Simulation summary

Formula  Space group  measured  Theory  Cell volume per atom [A^3/atom]
Mg5HgSTe3Se2  Cm, no. 8  -  MACE-MPA-0 (machine-learned potential)  30
FeCu3  P4/mmm, no. 123  -  SevenNet-l3i5 (machine-learned potential)  12
L12 CuNi3  -  -  EAM (force field)  11
Cd2SeS  P-4m2, no. 115  -  PET-OMat-S (machine-learned potential)  28
HfZr3Si4C8  Cm, no. 8  -  GGA-PBEsol  13
HfZrGe2O8  I-4, no. 82  -  GGA-PBE  11
hcp indium metal  -  In (I4/mmm): volume = 25.49 Å³/atom (diffraction)  GGA-PBEsol  26
hcp copper  -  Cu (Fm-3m): volume = 11.50 Å³/atom (diffraction)  GGA-PBEsol  11
InAl2PAs2  Imm2  -  PET-OMat-S (machine-learned potential)  24
Sc2InAl2N5  C2/m, no. 12  -  PET-OMAD-S (machine-learned potential)  10
CuAgGa2Se4  I-4, no. 82  -  GGA-PBEsol  23
In2TeSe  R3m, no. 160  -  PBE+D3(BJ)  32
HgZnSe2  P3m1, no. 156  -  r²SCAN  26
Hf3ZrO8  I-42m, no. 121  -  GGA-PBEsol  11
yttrium tetraboride  P4/mbm, no. 127  volume = 10.16 Å³/atom (diffraction)  PET-MAD-S 1.6 (machine-learned potential)  10
cubic strontium titanium trioxide  Pm-3m, no. 221  volume = 11.91 Å³/atom (diffraction)  GGA-PBE  12
orthorhombic ytterbium(II) hydride  -  volume = 11.78 Å³/atom (diffraction)  GGA-PBEsol  11
Mg3Zn5Te8  Cm, no. 8  -  GGA-PBE  31
beta-Ga2O3  C2/m  volume = 10.44 Å³/atom (273 K, diffraction)  DFT-LDA  10
Ca4PSbO  I4mm, no. 107  -  GGA-PBEsol  23
monoclinic disilver carbonate  -  volume = 12.57 Å³/atom (diffraction)  SevenNet-0 (machine-learned potential)  14
Sr2OS  R-3m  -  SevenNet-0 (machine-learned potential)  23
beta-carborundum  -  volume = 10.35 Å³/atom (diffraction)  SCAN  10
HfSi2N4  P21/m, no. 11  -  GGA-PBEsol  12